Computed values

formula  space group  system  method  remark  result  lab value
tetragonal Ba-Sr-Ca compound BaSr4Ca4  I4/mmm  La at the Sr position, substituted fraction x = 1/12  HSE  -  substitution energy 0.49 eV  -
orthorhombic tin germanide SnGe2  Imma  (110) face, 9.9 Å layer with hydrogen surface passivation  r²SCAN  -  surface energy γ relative to the bulk crystal and gas-phase H2 0.366 J m⁻²  -
tetragonal indium tin selenide In2SnSe  I-42d  (110) face, t_film = 4.5 Å  TASK  -  E_vac − E_CBM 3.00 eV  -
IrRh6Co7  P3m1  -  PET-OMat-S (machine-learned potential)  -  compression modulus 193 GPa  -
tetragonal Ti-Ir-Ga compound TiIr2Ga  I4/mmm  neutral Ir antisite on the Ga site, 32-atom supercell, referenced to the pure elements  PET-MAD-S 1.6 (machine-learned potential)  -  energy of formation 1.25 eV  -
orthorhombic strontium nitride SrN6  Fddd  (010) face, t_film = 14.4 Å  DFT-LDA  doubtful: it includes the strain energy of another functional's geometry  surface energy γ 0.41 J m⁻²  -
enargite-type Cu3PSe4  -  Mn at the Cu position (site 2 of 2), substituted fraction x = 1/12  HSE  doubtful: the result may owe much to the strain of another method's geometry  calculated max. energy gap near E_F 0.495 eV; calculated ε(lowest unoccupied) − ε(highest occupied) 0.495 eV  undoped Cu3PSe4 (Pmn21): band gap 1.35 eV (optical band gap)
tetragonal Ti-Nb compound Ti2Nb  I4/mmm  (001) face, t_film = 13.1 Å  HSE  -  calculated band gap 0.00 eV  bulk Ti2Nb (phase not stated): band gap 0 eV (a metal, no gap)
monoclinic GaB2P3  Cm  Sn at the P position (site 2 of 6), substituted fraction x = 1/12  r²SCAN+D3(BJ)  -  substitution energy 2.45 eV  -
Tl2MnSnCl6  R-3  (11-20) surface, 11.1 Å film  BEEF-vdW  not the ground state  total magnetic moment per atom 0.50 μ_B/atom  -
tetragonal Rh-Pt-In compound Rh2PtIn  I4/mmm  (100) face, t_film = 4.0 Å  MS-B86bl  -  electron work function 4.63 eV  -
cubic Cu-In-Sn compound CuInSn  F-43m  -  r²SCAN  -  lattice parameter a 6.349 Å  -
rhombohedral Mg3Zn4S2Se5  R3m  neutral vacancy on the Mg sublattice (next to 3 S and 1 Se), 42-atom supercell, referenced to the pure elements  r²SCAN  -  energy of formation 6.35 eV  -
Ca2MgZnBi4  C2  Ga substituting for Zn, 1 in 4  GGA-PBEsol  -  substitution energy 0.36 eV  -
tetragonal Nb-V-Ni compound Nb5VNi2  P-4m2  -  SevenNet-0 (machine-learned potential)  -  compression modulus 181 GPa  -
KHgTlTe  F-43m  (110) surface, 8.5 Å film  TASK  doubtful: the cells may differ in a second way, such as a distortion that only some of them made, so their differences needn't come from the stated change  valence band maximum below the vacuum level 3.75 eV  -